Simulation summary

crystal	symmetry	system	theory	remark	average volume per atom [A^3/atom]	expt.
Lu2BiSbO6	R3	-	rVV10	-	15.7	-
YInO3	Pnma	(001)-plane biaxial strain: +1.5%	CHGNet 0.3.0+D3(BJ) (machine-learned potential)	-	13.3	unstrained YInO3 (P63cm): volume 13.86 Å³/atom (diffraction)
YLu3Al4	Im-3m	-	PET-OMat-S (machine-learned potential)	-	22.2	-
La3ScO	Pm-3m	-	GGA-PBEsol	-	25.5	-
Ti3NbGa2N2	P3m1	-	SG4	-	13.0	-
MnTe	F-43m	-	PET-OMat-S (machine-learned potential)	-	32.5	MnTe (P63/mmc): volume 25.08 Å³/atom (diffraction)
Sc2Ag3	I4/mmm	under 10 GPa	HSE06	-	17.7	-
ZrVSe2Te2	P3m1	-	vdW-DF2	-	29.4	-
Be2Ru	P63/mmc	-	optPBE-vdW	-	9.7	-
Ca6SnO8	Fm-3m	under 3 GPa	PET-OMat-S+D3(BJ) (machine-learned potential)	-	14.0	-
Ca3N2	R-3c	-	CAM-B3LYP	-	18.0	-
CoPt3O6	Cmmm	-	SevenNet-0 (machine-learned potential)	not the ground state	11.6	-
MgV2O6	C2/m	-	MACE-MPA-0 (machine-learned potential)	-	14.3	volume 11.28 Å³/atom (diffraction)
LuF3	Pm-3m	started as Pm-3m	r2SCAN+D3(BJ)-ATM	-	19.3	-
Ba4PoTe3	Pm-3m	-	HSE06	-	44.4	-
FeAs2O	Pmc21	-	rVV10	-	19.4	-
HfAuCu4	F-43m	at 2 GPa	GGA-PBEsol	-	13.3	-
WPd3	I4/mmm	+2% uniaxial strain along [110]	GGA-PBEsol	-	14.6	-
CdHg5Te6	P3m1	-	GGA-PBEsol	-	34.4	-
SrRuPb2O6	R-3	-	SevenNet-l3i5 (machine-learned potential)	-	15.5	-
SnPt2Se6	P-3m1	(0001)-plane biaxial strain: +1.5%	rVV10	-	23.6	-
ScLa2Al2	Cmmm	-	mBEEF	doubtful: it relaxed to a cell whose proportions differ from the given one's by over 8%	27.6	-
RbK4AuAs2	R-3m	-	r²SCAN	-	32.4	-
Ag2CdSiSTe3	Cm	-	PBEsol+U	-	28.0	-
Zr4N2AsSb	P-6m2	-	SevenNet-l3i5 (machine-learned potential)	doubtful: it relaxed to a cell whose proportions differ from the given one's by over 8%	16.7	-
CdZn5Se6	P-4m2	-	Stillinger-Weber (force field)	-	23.5	-
21R-SiC	R3m	-	r2SCAN+rVV10	-	10.3	SiC (P3m1): volume 10.34 Å³/atom (diffraction)
Cs2PdS2	Immm	-	r2SCAN+D3(BJ)-ATM	-	28.8	-
BN	Fmm2	-	BEEF-vdW	doubtful: it relaxed to a cell whose proportions differ from the given one's by over 8%	10.0	BN (F-43m): volume 5.91 Å³/atom (diffraction)
wurtzite GaAs	P63mc	-1.5% biaxial strain in the (11-20) plane	GGA-PBEsol	-	22.2	unstrained GaAs (F-43m): volume 22.59 Å³/atom (diffraction)
ScGe2SbS5	Cm	-	r²SCAN	-	23.5	-
Hg2SnPbAs4	I-42m	-	GGA-PBEsol	-	28.9	-